In4AlSb2As3 (C2) was studied in PBE+D3(BJ), where its calculated band gap equals 0.00 eV.
Within HSE06@PBE, a sheet of MoTe2 (+3% uniaxial strain in its plane, at right angles to a shortest lattice vector) is found to have a calculated band gap of 1.57 eV.
Within PBE+D3(BJ), TiVS2Te2 (P3m1) is found to have a calculated band gap of 0.00 eV.
Within PBEsol, Al12 Nb3 Sc1 (P4mm) is found to have a calculated band gap of 0.00 eV.
Within PBE, B2 Fe1 Ni1 (Imma) (biaxially strained by +4.5% in the (001) plane, cell otherwise fixed) is found to have a calculated band gap of 0.00 eV.
ordered ZnS0.5Se0.5 (Ima2) was studied in HSE06@PBE, where its calculated band gap equals 2.46 eV.
Within PBEsol, CoAgAl2 (P4/mmm) (spins ferromagnetic) is found to have a calculated band gap of 0.00 eV.
Be1 Hg1 Te4 Zn2 (C2) (+0.8% (001) biaxial strain) was studied in PBE+D3(BJ), where its calculated band gap equals 1.00 eV.
vacancy-ordered double perovskite K2TiCl6 (Fm-3m) was studied in HSE06, where its calculated band gap equals 3.44 eV.
Within GW (G0W0@LDA), Cs2PdC2 (P-3m1) is found to have a calculated band gap of 2.35 eV.
La2 O6 Sn1 Sr1 (P21/c) (pressurized to 6 GPa) was studied in HSE06@PBE, where its calculated band gap equals 3.63 eV.
Within r²SCAN, ordered HgBr0.5I0.5 (I4mm) (same cell size and shape as Hg2ClI) is found to have a calculated band gap of 2.00 eV.
Within HSE06@PBE, Al1 H1 S2 (Pnma) is found to have a calculated band gap of 3.94 eV.
As measured, LiIO3 (P63) has a band gap of 4.0 eV (298 K). α-lithium iodate was studied in GW (G0W0@PBE), where its calculated band gap equals 5.44 eV.
A free-standing 2D crystal of Bi4 Ge1 Sn1 Te8 (in-plane εxx = εyy = +2.4%) was studied in r²SCAN, where its calculated band gap equals 0.72 eV.
Within AM05, ordered Al0.75In0.25P (P-43m) (P-43m-ordered) is found to have a calculated band gap of 1.71 eV.
ordered InSe0.75S0.25 (P3m1) was studied in B3LYP, where its calculated band gap equals 1.48 eV.
Within PBEsol, Mo1 Si6 W2 (C2/m) (biaxially strained by +1% in the (001) plane, cell otherwise fixed) is found to have a calculated band gap of 0.00 eV.
Within LDA, ordered FeGe0.25Si0.75 (R3) (remark: doubtful: the gap is so narrow that the bands may be crossed or inverted) is found to have a calculated band gap of 0.08 eV.
Within r2SCAN+rVV10, Pb1 S2 Zn1 (R-3m) is found to have a calculated band gap of 0.27 eV.
Within PBE0@PBE, Hf1 Li5 P3 (C2/c) (-0.8% (001) biaxial strain) is found to have a calculated band gap of 2.37 eV.
Within PBEsol, N4 Nb2 Ta1 Zr1 (Pmm2) (-1% (001) biaxial strain) is found to have a calculated band gap of 0.00 eV.
Measurements on CdZnSe2 (alloy, F-43m) find a band gap of 2.1 eV (experimental value quoted from Adachi's 2009 compilation). CdZnSe2 (P3m1) was studied in HSE06+D3(BJ), where its calculated band gap equals 1.80 eV.
Within PBE, W2NbMoGe2Si6 (Pm) (-1% biaxial strain in the (001) plane) is found to have a calculated band gap of 0.00 eV.